Relaxed structures from a DFT study of interstitial Mn in HfO2 (Pca21)

They can include metastable forms and reference structures, such as a clean host or a free molecule. Learned potentials proposed many of the starting structures, and made any amorphous part.

A periodic cell (Hf32MnO64, charge +1), relaxed in DD-RSH-CAM with forces of up to 0.18 eV/Å left:
97
Lattice="10.4923 0 0 5.2462 -10.0601 0 5.2462 0 -10.1175" pbc="T T T"
Hf 10.671 -8.86 -10.093
Hf 16.143 -8.886 -10.072
Hf 18.545 -6.174 -10.112
Hf 10.663 -3.835 -10.111
Hf 8.075 -1.265 -10.113
Hf 13.348 -1.193 -10.109
Mn 13.697 -8.636 -9.894
O 12.26 -9.932 -9.007
O 14.792 -9.959 -8.91
O 14.533 -4.838 -8.851
O 19.96 -9.958 -8.829
O 11.898 -5.185 -8.842
O 17.156 -5.171 -8.845
O 9.285 -4.828 -8.848
O 12.112 -0.117 -8.834
O 8.604 -7.211 -8.356
O 13.809 -7.231 -8.39
O 6.021 -2.754 -8.397
O 11.19 -7.834 -8.282
O 16.523 -7.835 -8.317
O 11.232 -2.824 -8.347
O 8.609 -2.189 -8.328
O 13.847 -2.214 -8.309
Hf 10.304 -6.186 -7.573
Hf 15.574 -6.195 -7.595
Hf 12.93 -3.853 -7.562
Hf 7.706 -3.844 -7.578
Hf 10.361 -1.193 -7.559
Hf 18.253 -8.838 -7.517
Hf 5.032 -1.259 -7.485
Hf 12.908 -8.79 -7.416
O 6.409 -0.146 -6.369
O 9.04 -9.915 -6.285
O 14.296 -9.901 -6.33
O 6.432 -5.211 -6.321
O 11.683 -5.205 -6.31
O 14.317 -4.855 -6.322
O 9.05 -4.845 -6.308
O 11.677 -0.16 -6.323
O 14.947 -7.251 -5.878
O 7.121 -7.867 -5.778
O 9.721 -7.233 -5.82
O 7.098 -2.823 -5.831
O 12.362 -2.846 -5.802
O 4.481 -2.215 -5.764
O 9.748 -2.196 -5.797
O 12.331 -7.844 -5.69
Hf 15.873 -8.877 -5.074
Hf 8.023 -1.191 -5.056
Hf 10.605 -8.882 -5.024
Hf 8.027 -6.202 -5.035
Hf 13.278 -6.175 -5.025
Hf 5.41 -3.877 -5.03
Hf 10.634 -3.858 -5.034
Hf 13.237 -1.195 -5.026
O 9.251 -9.891 -3.784
O 14.509 -9.877 -3.804
O 6.659 -5.193 -3.787
O 11.889 -5.221 -3.779
O 9.282 -4.87 -3.78
O 14.526 -4.86 -3.789
O 6.635 -0.185 -3.827
O 11.868 -0.185 -3.812
O 5.939 -7.865 -3.318
O 8.59 -7.23 -3.283
O 13.842 -7.211 -3.279
O 5.961 -2.835 -3.271
O 11.204 -2.842 -3.277
O 3.327 -2.189 -3.261
O 8.577 -2.177 -3.287
O 11.182 -7.91 -3.229
Hf 7.652 -8.896 -2.577
Hf 12.963 -8.896 -2.561
Hf 5.081 -6.215 -2.503
Hf 10.309 -6.237 -2.505
Hf 12.934 -3.862 -2.53
Hf 7.698 -3.829 -2.522
Hf 5.071 -1.174 -2.531
Hf 10.321 -1.161 -2.53
O 8.99 -9.905 -1.278
O 14.324 -9.86 -1.253
O 6.441 -5.156 -1.269
O 11.679 -5.224 -1.253
O 9.085 -4.852 -1.272
O 3.82 -4.842 -1.268
O 6.494 -0.209 -1.28
O 1.161 -0.146 -1.286
O 7.09 -7.737 -0.875
O 12.465 -7.833 -0.802
O 1.9 -2.869 -0.767
O 4.549 -2.191 -0.769
O 9.788 -2.195 -0.771
O 9.726 -7.295 -0.683
O 4.548 -7.179 -0.724
O 7.181 -2.85 -0.723
Hf 8.002 -6.088 -0.008
Hf 10.668 -3.85 -0.005

A periodic cell (Hf32MnO64, charge +1, net moment 4 μB), relaxed in DD-RSH-CAM with forces of up to 0.11 eV/Å left:
97
Lattice="10.4923 0 0 5.2462 -10.0601 0 5.2462 0 -10.1175" pbc="T T T"
Hf 10.645 -8.862 -10.093
Hf 16.155 -8.894 -10.09
Hf 10.665 -3.838 -10.115
Hf 8.086 -1.28 -10.066
Hf 13.341 -1.193 -10.111
Mn 13.637 -8.627 -9.88
O 14.767 -10.049 -8.953
O 17.148 -5.19 -8.851
O 9.285 -4.837 -8.855
O 14.531 -4.836 -8.858
O 6.867 -0.026 -8.867
O 19.895 -9.918 -8.835
O 11.902 -5.186 -8.847
O 12.086 -0.134 -8.836
O 8.59 -7.204 -8.35
O 6.016 -2.786 -8.38
O 11.243 -2.829 -8.35
O 16.496 -7.861 -8.312
O 11.181 -7.846 -8.28
O 13.786 -7.234 -8.341
O 8.623 -2.238 -8.311
O 13.863 -2.201 -8.314
Hf 10.301 -6.18 -7.576
Hf 15.564 -6.207 -7.6
Hf 7.695 -3.87 -7.574
Hf 12.945 -3.845 -7.569
Hf 10.364 -1.211 -7.557
Hf 18.247 -8.851 -7.533
Hf 5.077 -1.208 -7.544
Hf 12.847 -8.786 -7.33
O 9.047 -9.906 -6.3
O 14.284 -9.91 -6.345
O 6.427 -5.219 -6.323
O 11.688 -5.207 -6.314
O 9.056 -4.85 -6.313
O 14.324 -4.849 -6.326
O 11.68 -0.167 -6.328
O 6.39 -0.14 -6.295
O 14.937 -7.258 -5.876
O 7.126 -7.876 -5.778
O 9.727 -7.229 -5.822
O 7.12 -2.834 -5.818
O 12.367 -2.847 -5.815
O 4.505 -2.201 -5.807
O 9.756 -2.192 -5.778
O 12.316 -7.836 -5.652
Hf 15.872 -8.884 -5.09
Hf 13.261 -1.206 -5.058
Hf 10.578 -8.873 -4.991
Hf 8.024 -6.202 -5.04
Hf 13.292 -6.151 -5.02
Hf 5.408 -3.858 -5.046
Hf 10.642 -3.86 -5.03
Hf 8.024 -1.197 -5.038
O 9.233 -9.894 -3.792
O 14.515 -9.875 -3.812
O 6.661 -5.196 -3.793
O 11.899 -5.21 -3.783
O 9.28 -4.867 -3.79
O 14.538 -4.861 -3.796
O 6.635 -0.179 -3.804
O 11.869 -0.203 -3.822
O 5.942 -7.87 -3.339
O 8.598 -7.231 -3.291
O 13.847 -7.204 -3.278
O 5.97 -2.83 -3.282
O 11.206 -2.843 -3.267
O 3.347 -2.201 -3.297
O 8.591 -2.162 -3.269
O 11.18 -7.907 -3.21
Hf 7.647 -8.904 -2.622
Hf 12.97 -8.892 -2.56
Hf 5.089 -6.22 -2.508
Hf 10.318 -6.225 -2.496
Hf 12.945 -3.855 -2.533
Hf 7.692 -3.818 -2.542
Hf 5.07 -1.167 -2.523
Hf 10.335 -1.155 -2.521
O 9.024 -9.903 -1.308
O 14.334 -9.856 -1.26
O 6.454 -5.15 -1.281
O 11.698 -5.21 -1.262
O 3.836 -4.84 -1.277
O 9.103 -4.791 -1.291
O 6.516 -0.223 -1.284
O 1.191 -0.116 -1.268
O 7.062 -7.715 -0.896
O 12.476 -7.831 -0.803
O 1.91 -2.867 -0.767
O 4.547 -2.203 -0.779
O 4.542 -7.178 -0.724
O 9.757 -7.201 -0.677
O 7.185 -2.854 -0.725
O 9.814 -2.163 -0.747
Hf 13.3 -6.17 -0.003
Hf 8.025 -6.026 -0.037
Hf 10.681 -3.84 -0.007

A periodic cell (Hf32MnO64, charge +1, net moment 4 μB), relaxed in DD-RSH-CAM with forces of up to 0.18 eV/Å left:
97
Lattice="10.4923 0 0 5.2462 -10.0601 0 5.2462 0 -10.1175" pbc="T T T"
Hf 10.63 -8.862 -10.092
Hf 16.13 -8.901 -10.095
Hf 18.543 -6.172 -10.109
Hf 10.658 -3.833 -10.1
Hf 15.925 -3.846 -10.11
Hf 8.064 -1.26 -10.067
Hf 13.328 -1.193 -10.105
Mn 13.614 -8.586 -9.896
O 14.67 -9.974 -8.87
O 9.282 -4.844 -8.851
O 14.524 -4.837 -8.853
O 19.832 -9.891 -8.831
O 11.892 -5.183 -8.841
O 17.144 -5.199 -8.848
O 12.014 -0.164 -8.835
O 6.76 -0.112 -8.827
O 11.181 -7.865 -8.284
O 16.491 -7.871 -8.31
O 8.587 -7.202 -8.326
O 13.781 -7.224 -8.309
O 5.995 -2.82 -8.34
O 11.231 -2.836 -8.323
O 8.611 -2.227 -8.312
O 13.856 -2.184 -8.304
Hf 10.31 -6.194 -7.571
Hf 15.565 -6.213 -7.59
Hf 7.697 -3.873 -7.568
Hf 12.947 -3.838 -7.561
Hf 5.088 -1.183 -7.567
Hf 10.349 -1.199 -7.554
Hf 18.236 -8.869 -7.543
Hf 12.865 -8.843 -7.362
O 9.068 -9.896 -6.301
O 14.296 -9.91 -6.307
O 6.438 -5.223 -6.321
O 11.7 -5.212 -6.31
O 9.067 -4.856 -6.311
O 14.328 -4.851 -6.322
O 6.409 -0.162 -6.28
O 11.695 -0.178 -6.324
O 7.147 -7.892 -5.769
O 9.755 -7.218 -5.794
O 14.972 -7.244 -5.847
O 7.147 -2.858 -5.787
O 12.391 -2.862 -5.785
O 4.526 -2.193 -5.794
O 9.77 -2.192 -5.77
O 12.349 -7.862 -5.677
Hf 15.883 -8.891 -5.078
Hf 13.282 -1.204 -5.056
Hf 10.602 -8.874 -4.989
Hf 8.029 -6.207 -5.041
Hf 13.296 -6.169 -5.028
Hf 5.412 -3.86 -5.05
Hf 10.649 -3.866 -5.032
Hf 8.032 -1.203 -5.018
O 9.249 -9.894 -3.784
O 14.525 -9.878 -3.788
O 6.66 -5.206 -3.785
O 11.904 -5.217 -3.781
O 9.277 -4.861 -3.788
O 14.535 -4.858 -3.79
O 6.647 -0.178 -3.787
O 11.878 -0.206 -3.811
O 5.947 -7.88 -3.327
O 8.602 -7.23 -3.278
O 13.847 -7.204 -3.268
O 5.973 -2.831 -3.272
O 3.348 -2.194 -3.27
O 11.19 -7.904 -3.202
O 11.205 -2.853 -3.249
O 8.594 -2.164 -3.241
Hf 7.652 -8.902 -2.621
Hf 12.977 -8.892 -2.548
Hf 5.091 -6.218 -2.506
Hf 10.321 -6.215 -2.5
Hf 12.947 -3.862 -2.529
Hf 7.69 -3.83 -2.535
Hf 5.077 -1.171 -2.516
Hf 10.341 -1.163 -2.506
O 9.057 -9.876 -1.28
O 14.347 -9.858 -1.251
O 11.704 -5.219 -1.255
O 6.448 -5.148 -1.27
O 3.839 -4.835 -1.267
O 9.107 -4.793 -1.285
O 6.516 -0.22 -1.273
O 1.216 -0.123 -1.254
O 7.034 -7.709 -0.901
O 12.463 -7.856 -0.766
O 4.527 -7.181 -0.72
O 9.76 -7.197 -0.669
O 1.915 -2.869 -0.744
O 7.185 -2.859 -0.71
O 4.547 -2.171 -0.741
O 9.82 -2.153 -0.713
Hf 8.017 -6.023 -0.023

A periodic cell (Hf32MnO64, charge -1, net moment 2 μB), relaxed in DD-RSH-CAM with forces of up to 0.18 eV/Å left:
97
Lattice="10.4923 0 0 5.2462 -10.0601 0 5.2462 0 -10.1175" pbc="T T T"
Hf 16.116 -8.898 -10.065
Hf 18.549 -6.188 -10.11
Hf 13.253 -5.987 -10.116
Hf 10.639 -3.813 -10.089
Hf 15.926 -3.844 -10.106
Hf 8.021 -1.171 -10.071
Hf 13.321 -1.155 -10.11
Hf 10.744 -8.871 -10.041
Mn 13.671 -8.416 -10.018
O 17.134 -5.235 -8.855
O 14.537 -9.92 -8.834
O 19.763 -9.865 -8.846
O 11.843 -5.2 -8.809
O 9.261 -4.836 -8.845
O 14.512 -4.8 -8.833
O 6.551 -0.386 -8.75
O 11.941 -0.236 -8.8
O 16.494 -7.892 -8.287
O 8.572 -7.193 -8.305
O 13.809 -7.209 -8.298
O 5.93 -2.927 -8.261
O 11.199 -2.855 -8.291
O 8.584 -2.218 -8.307
O 13.821 -2.185 -8.299
O 11.152 -7.909 -8.239
Hf 18.231 -8.895 -7.561
Hf 10.302 -6.19 -7.564
Hf 15.546 -6.214 -7.594
Hf 7.68 -3.873 -7.572
Hf 12.931 -3.851 -7.557
Hf 5.047 -1.211 -7.565
Hf 10.321 -1.184 -7.567
Hf 12.863 -8.948 -7.541
O 9.074 -9.911 -6.311
O 14.307 -9.909 -6.313
O 6.441 -5.237 -6.311
O 11.691 -5.213 -6.298
O 9.068 -4.859 -6.317
O 14.317 -4.863 -6.311
O 6.428 -0.196 -6.27
O 11.699 -0.193 -6.319
O 7.176 -7.909 -5.774
O 12.396 -7.882 -5.75
O 9.772 -7.216 -5.793
O 15.02 -7.221 -5.82
O 7.163 -2.873 -5.764
O 12.399 -2.861 -5.774
O 4.524 -2.211 -5.755
O 9.781 -2.189 -5.767
Hf 15.889 -8.897 -5.098
Hf 10.663 -8.87 -5.027
Hf 8.04 -6.213 -5.047
Hf 13.299 -6.215 -5.033
Hf 5.42 -3.876 -5.03
Hf 10.659 -3.861 -5.026
Hf 8.033 -1.189 -5.033
Hf 13.291 -1.199 -5.043
O 9.284 -9.89 -3.809
O 14.539 -9.882 -3.801
O 6.69 -5.206 -3.773
O 11.933 -5.202 -3.784
O 9.29 -4.854 -3.796
O 14.568 -4.874 -3.77
O 6.666 -0.174 -3.781
O 11.886 -0.211 -3.808
O 5.946 -7.876 -3.377
O 11.229 -7.879 -3.254
O 8.627 -7.227 -3.306
O 13.867 -7.212 -3.258
O 5.966 -2.824 -3.26
O 3.344 -2.183 -3.251
O 11.209 -2.855 -3.239
O 8.598 -2.155 -3.236
Hf 7.663 -8.876 -2.629
Hf 12.988 -8.89 -2.537
Hf 5.127 -6.246 -2.473
Hf 10.337 -6.208 -2.505
Hf 12.959 -3.859 -2.508
Hf 7.696 -3.816 -2.518
Hf 5.077 -1.152 -2.505
Hf 10.343 -1.157 -2.504
O 9.071 -9.862 -1.297
O 14.362 -9.871 -1.276
O 11.725 -5.192 -1.264
O 6.422 -5.094 -1.272
O 3.837 -4.839 -1.254
O 9.136 -4.751 -1.3
O 6.531 -0.219 -1.275
O 1.246 -0.142 -1.258
O 7.019 -7.649 -1.047
O 12.47 -7.835 -0.799
O 4.551 -7.188 -0.684
O 9.831 -7.13 -0.722
O 1.908 -2.844 -0.72
O 7.168 -2.829 -0.701
O 4.528 -2.152 -0.725
O 9.815 -2.143 -0.695

A periodic cell (Hf32MnO64, charge +2, net moment 3 μB), relaxed in DD-RSH-CAM with forces of up to 0.10 eV/Å left:
97
Lattice="10.4923 0 0 5.2462 -10.0601 0 5.2462 0 -10.1175" pbc="T T T"
Hf 10.626 -8.869 -10.084
Hf 16.202 -8.856 -10.097
Hf 10.664 -3.822 -10.114
Hf 8.014 -1.307 -10.071
Hf 13.332 -1.202 -10.11
Mn 13.737 -8.633 -9.902
O 14.695 -9.898 -8.879
O 11.914 -5.169 -8.857
O 17.163 -5.187 -8.862
O 14.533 -4.878 -8.861
O 9.295 -4.831 -8.857
O 19.855 -9.902 -8.826
O 6.781 -0.101 -8.842
O 12.044 -0.134 -8.842
O 13.769 -7.338 -8.468
O 6.009 -2.806 -8.371
O 11.181 -7.866 -8.281
O 16.523 -7.844 -8.318
O 8.6 -7.202 -8.348
O 11.233 -2.814 -8.343
O 8.612 -2.2 -8.323
O 13.863 -2.203 -8.324
Hf 10.306 -6.197 -7.572
Hf 15.59 -6.205 -7.599
Hf 7.705 -3.863 -7.576
Hf 12.94 -3.832 -7.56
Hf 5.083 -1.199 -7.559
Hf 10.349 -1.182 -7.562
Hf 18.252 -8.857 -7.526
Hf 12.845 -8.85 -7.352
O 9.055 -9.902 -6.281
O 14.284 -9.917 -6.316
O 6.429 -5.22 -6.343
O 11.692 -5.208 -6.324
O 9.058 -4.857 -6.32
O 14.324 -4.861 -6.342
O 6.394 -0.163 -6.285
O 11.679 -0.165 -6.332
O 14.93 -7.27 -5.915
O 7.122 -7.876 -5.768
O 9.734 -7.228 -5.81
O 7.13 -2.854 -5.807
O 12.38 -2.854 -5.797
O 4.505 -2.2 -5.805
O 9.762 -2.192 -5.799
O 12.324 -7.854 -5.69
Hf 15.871 -8.885 -5.082
Hf 5.401 -3.858 -5.067
Hf 10.588 -8.877 -4.984
Hf 8.028 -6.204 -5.044
Hf 13.279 -6.163 -5.042
Hf 10.636 -3.86 -5.043
Hf 8.023 -1.207 -5.031
Hf 13.265 -1.206 -5.044
O 14.518 -9.875 -3.796
O 6.642 -5.199 -3.805
O 11.889 -5.218 -3.799
O 9.266 -4.856 -3.796
O 14.515 -4.847 -3.814
O 6.641 -0.184 -3.795
O 11.868 -0.197 -3.822
O 9.246 -9.891 -3.747
O 5.946 -7.868 -3.307
O 8.597 -7.226 -3.285
O 13.852 -7.203 -3.295
O 5.96 -2.828 -3.282
O 11.206 -2.847 -3.27
O 3.341 -2.185 -3.262
O 8.589 -2.166 -3.263
O 11.195 -7.902 -3.21
Hf 7.642 -8.896 -2.632
Hf 12.982 -8.897 -2.569
Hf 12.935 -3.867 -2.553
Hf 7.694 -3.828 -2.561
Hf 5.075 -6.195 -2.532
Hf 10.329 -6.217 -2.517
Hf 5.081 -1.19 -2.519
Hf 10.333 -1.163 -2.516
O 14.324 -9.866 -1.253
O 6.467 -5.169 -1.284
O 11.712 -5.215 -1.272
O 3.852 -4.821 -1.283
O 9.105 -4.786 -1.294
O 6.492 -0.199 -1.279
O 1.176 -0.119 -1.263
O 8.954 -9.833 -1.219
O 7.168 -7.763 -0.811
O 12.507 -7.839 -0.781
O 1.903 -2.879 -0.767
O 4.582 -7.174 -0.734
O 9.808 -7.184 -0.698
O 7.168 -2.852 -0.741
O 9.81 -2.167 -0.731
O 4.533 -2.147 -0.736
Hf 8.015 -5.996 -0.05
Hf 13.325 -6.153 0.001
Hf 10.676 -3.857 -0.005

A periodic cell (Hf32MnO64, charge +5, net moment 2 μB), relaxed in HSE06 with forces of up to 0.11 eV/Å left:
97
Lattice="10.4923 0 0 5.2462 -10.0601 0 5.2462 0 -10.1175" pbc="T T T"
Hf 18.522 -6.272 -10.111
Hf 13.323 -6.229 -10.104
Hf 10.671 -3.857 -10.104
Hf 13.293 -1.204 -10.101
O 11.918 -5.205 -8.852
O 9.258 -4.908 -8.868
O 14.52 -4.819 -8.862
O 6.725 -0.213 -8.87
O 14.544 -9.871 -8.829
O 19.98 -9.858 -8.773
O 17.181 -5.282 -8.832
O 11.861 -0.234 -8.84
O 16.322 -7.765 -8.483
O 11.148 -7.835 -8.353
O 5.994 -2.948 -8.375
O 8.592 -2.263 -8.402
O 13.765 -7.174 -8.323
O 11.179 -2.889 -8.296
O 13.857 -2.144 -8.311
O 8.622 -7.442 -8.137
Hf 12.987 -8.927 -7.653
Hf 15.521 -6.129 -7.598
Hf 10.421 -5.985 -7.614
Hf 7.705 -3.902 -7.609
Hf 12.949 -3.807 -7.604
Hf 5.132 -1.386 -7.58
Hf 17.625 -8.859 -7.453
Hf 10.193 -1.252 -7.532
Mn 9.832 -8.686 -7.39
O 11.125 -9.724 -6.553
O 8.687 -9.792 -6.393
O 16.484 -10.046 -6.261
O 6.45 -5.169 -6.305
O 11.764 -5.201 -6.29
O 9.11 -4.916 -6.321
O 14.357 -4.754 -6.306
O 8.623 -0.043 -6.319
O 9.979 -7.379 -6.04
O 7.044 -2.713 -5.964
O 14.899 -7.269 -5.919
O 12.365 -2.783 -5.847
O 9.727 -2.283 -5.766
O 4.533 -2.107 -5.778
O 12.42 -7.811 -5.743
O 17.477 -7.751 -5.722
Hf 5.44 -3.818 -5.058
Hf 8.016 -6.167 -5.044
Hf 13.392 -6.078 -5.022
Hf 10.71 -3.858 -5.003
Hf 13.264 -1.218 -4.99
Hf 8.064 -1.359 -4.88
Hf 15.793 -8.712 -4.78
Hf 10.61 -8.75 -4.639
O 6.707 -0.11 -3.879
O 9.326 -10 -3.765
O 6.718 -5.228 -3.781
O 11.972 -5.226 -3.76
O 9.309 -4.898 -3.785
O 14.604 -4.869 -3.764
O 11.968 -0.126 -3.795
O 14.584 -9.995 -3.723
O 8.908 -7.443 -3.584
O 14.076 -7.383 -3.443
O 6.129 -2.801 -3.362
O 11.299 -2.862 -3.285
O 3.417 -2.261 -3.31
O 8.7 -2.276 -3.168
O 6.136 -7.825 -3.13
O 11.429 -7.806 -3.107
Hf 7.81 -8.917 -2.518
Hf 13.077 -8.934 -2.478
Hf 5.12 -6.192 -2.45
Hf 10.377 -6.169 -2.484
Hf 7.748 -3.905 -2.47
Hf 13.011 -3.873 -2.482
Hf 5.137 -1.261 -2.51
Hf 10.415 -1.25 -2.47
O 9.162 -9.922 -1.264
O 9.146 -4.872 -1.261
O 1.323 -0.228 -1.3
O 6.544 -0.246 -1.311
O 14.418 -9.909 -1.198
O 11.773 -5.282 -1.236
O 6.502 -5.223 -1.238
O 3.858 -4.91 -1.242
O 9.744 -7.273 -0.841
O 1.919 -2.871 -0.762
O 4.547 -2.243 -0.799
O 12.463 -7.965 -0.691
O 7.214 -7.918 -0.709
O 4.537 -7.258 -0.731
O 7.173 -2.865 -0.707
O 9.816 -2.192 -0.677
Hf 5.504 -8.946 -0.124
Hf 10.667 -8.94 -0.075
Hf 10.702 -3.894 -0.023
Hf 2.828 -1.206 -0.009

A periodic cell (Hf32MnO64, charge +2, net moment 5 μB), relaxed in HSE06:
97
Lattice="10.4923 0 0 5.2462 -10.0601 0 5.2462 0 -10.1175" pbc="T T T"
Hf 10.632 -8.863 -10.091
Hf 16.255 -8.89 -10.092
Hf 8.068 -1.317 -10.086
Hf 13.367 -1.209 -10.113
Mn 13.648 -8.642 -9.889
O 14.828 -9.998 -8.96
O 12.221 -9.979 -8.93
O 17.146 -5.187 -8.853
O 9.279 -4.811 -8.855
O 14.523 -4.829 -8.865
O 19.953 -9.946 -8.823
O 11.894 -5.179 -8.849
O 12.145 -0.097 -8.848
O 8.598 -7.199 -8.359
O 13.782 -7.225 -8.375
O 6.027 -2.762 -8.409
O 11.236 -2.817 -8.354
O 16.518 -7.851 -8.307
O 11.188 -7.839 -8.261
O 8.605 -2.197 -8.31
O 13.857 -2.206 -8.301
Hf 10.295 -6.178 -7.579
Hf 15.568 -6.203 -7.613
Hf 7.695 -3.863 -7.58
Hf 12.932 -3.843 -7.562
Hf 10.361 -1.202 -7.559
Hf 18.268 -8.83 -7.506
Hf 5.064 -1.241 -7.507
Hf 12.869 -8.747 -7.296
O 9.05 -9.909 -6.283
O 14.29 -9.908 -6.349
O 6.431 -5.233 -6.328
O 11.694 -5.224 -6.314
O 9.054 -4.84 -6.312
O 14.332 -4.842 -6.332
O 11.685 -0.172 -6.335
O 6.402 -0.137 -6.327
O 14.908 -7.276 -5.907
O 7.117 -7.878 -5.757
O 9.714 -7.235 -5.823
O 12.364 -2.862 -5.798
O 7.1 -2.834 -5.829
O 4.494 -2.205 -5.774
O 9.75 -2.193 -5.785
O 12.306 -7.842 -5.612
Hf 15.867 -8.888 -5.097
Hf 8.018 -1.199 -5.058
Hf 10.568 -8.886 -4.995
Hf 8.021 -6.197 -5.037
Hf 13.288 -6.146 -5.025
Hf 5.406 -3.876 -5.046
Hf 10.628 -3.867 -5.038
Hf 13.242 -1.208 -5.048
O 9.213 -9.885 -3.784
O 14.495 -9.865 -3.817
O 6.64 -5.209 -3.793
O 11.871 -5.239 -3.784
O 9.261 -4.86 -3.787
O 14.511 -4.849 -3.798
O 6.614 -0.203 -3.818
O 11.845 -0.213 -3.827
O 5.921 -7.883 -3.321
O 8.58 -7.226 -3.269
O 13.834 -7.198 -3.274
O 11.193 -2.856 -3.265
O 5.95 -2.844 -3.267
O 3.323 -2.187 -3.265
O 8.573 -2.159 -3.275
O 11.159 -7.938 -3.179
Hf 7.632 -8.91 -2.631
Hf 12.97 -8.907 -2.587
Hf 12.931 -3.869 -2.551
Hf 7.688 -3.82 -2.554
Hf 5.078 -6.218 -2.515
Hf 10.314 -6.237 -2.509
Hf 5.06 -1.169 -2.533
Hf 10.325 -1.158 -2.534
O 9.004 -9.895 -1.298
O 14.335 -9.847 -1.258
O 6.459 -5.16 -1.281
O 11.703 -5.242 -1.262
O 3.844 -4.819 -1.28
O 9.109 -4.811 -1.292
O 6.522 -0.234 -1.282
O 1.18 -0.134 -1.272
O 7.085 -7.714 -0.861
O 12.515 -7.841 -0.796
O 1.919 -2.893 -0.766
O 4.549 -2.178 -0.761
O 9.819 -2.178 -0.757
O 4.564 -7.16 -0.713
O 7.198 -2.87 -0.716
O 9.775 -7.246 -0.644
Hf 13.316 -6.147 -0.008
Hf 8 -5.98 -0.039
Hf 10.682 -3.857 -0.02
Hf 5.419 -3.827 -0.008

A periodic cell (Hf32MnO64, charge -1, net moment 2 μB), relaxed in HSE06 with forces of up to 0.14 eV/Å left:
97
Lattice="10.4923 0 0 5.2462 -10.0601 0 5.2462 0 -10.1175" pbc="T T T"
Hf 16.046 -8.898 -10.109
Hf 18.558 -6.2 -10.106
Hf 10.638 -3.807 -10.1
Hf 15.943 -3.835 -10.106
Hf 8.014 -1.108 -10.082
Hf 10.81 -8.887 -10.02
Mn 13.558 -8.497 -10.011
O 14.539 -9.879 -8.874
O 19.75 -9.857 -8.853
O 17.135 -5.241 -8.853
O 14.501 -4.799 -8.853
O 11.869 -5.211 -8.827
O 9.262 -4.821 -8.842
O 11.924 -0.207 -8.847
O 6.515 -0.437 -8.742
O 16.463 -7.9 -8.295
O 8.554 -7.168 -8.273
O 13.811 -7.165 -8.298
O 11.188 -2.864 -8.276
O 8.573 -2.183 -8.282
O 13.802 -2.171 -8.29
O 11.126 -7.92 -8.193
O 5.907 -2.955 -8.233
Hf 12.869 -8.935 -7.594
Hf 18.225 -8.897 -7.589
Hf 10.304 -6.183 -7.563
Hf 15.557 -6.207 -7.598
Hf 7.683 -3.862 -7.575
Hf 12.935 -3.852 -7.559
Hf 5.034 -1.209 -7.56
Hf 10.314 -1.176 -7.58
O 9.086 -9.888 -6.319
O 14.328 -9.889 -6.344
O 6.461 -5.244 -6.307
O 11.704 -5.217 -6.303
O 9.084 -4.838 -6.312
O 14.331 -4.847 -6.315
O 6.445 -0.204 -6.274
O 11.717 -0.204 -6.342
O 7.184 -7.914 -5.776
O 9.787 -7.19 -5.766
O 15.036 -7.205 -5.801
O 12.411 -2.869 -5.762
O 9.797 -2.166 -5.762
O 12.41 -7.879 -5.733
O 7.176 -2.88 -5.748
O 4.536 -2.198 -5.732
Hf 15.902 -8.895 -5.107
Hf 8.038 -6.209 -5.059
Hf 8.035 -1.17 -5.059
Hf 13.295 -1.188 -5.053
Hf 10.678 -8.87 -5.046
Hf 13.307 -6.212 -5.034
Hf 5.422 -3.885 -5.036
Hf 10.664 -3.855 -5.035
O 9.28 -9.881 -3.821
O 14.531 -9.867 -3.821
O 6.685 -5.222 -3.768
O 11.919 -5.215 -3.782
O 14.562 -4.864 -3.763
O 9.285 -4.841 -3.792
O 6.664 -0.184 -3.784
O 11.888 -0.207 -3.824
O 5.95 -7.887 -3.352
O 8.616 -7.211 -3.29
O 11.218 -7.891 -3.233
O 13.852 -7.199 -3.227
O 5.96 -2.851 -3.243
O 11.2 -2.864 -3.232
O 3.332 -2.168 -3.236
O 8.585 -2.148 -3.241
Hf 7.685 -8.88 -2.618
Hf 12.988 -8.9 -2.533
Hf 5.122 -6.249 -2.465
Hf 10.335 -6.205 -2.526
Hf 12.957 -3.853 -2.504
Hf 7.698 -3.819 -2.526
Hf 5.085 -1.158 -2.526
Hf 10.336 -1.151 -2.525
O 14.364 -9.882 -1.294
O 9.146 -9.846 -1.322
O 11.72 -5.223 -1.257
O 6.445 -5.113 -1.258
O 9.121 -4.782 -1.286
O 1.258 -0.173 -1.299
O 6.527 -0.217 -1.278
O 3.843 -4.832 -1.248
O 7.032 -7.647 -1.003
O 12.457 -7.876 -0.743
O 4.554 -7.19 -0.661
O 9.776 -7.185 -0.721
O 1.912 -2.854 -0.708
O 7.181 -2.845 -0.688
O 9.815 -2.151 -0.702
O 4.537 -2.142 -0.718
Hf 8.034 -6.019 0
Hf 8.081 -1.151 -0.006
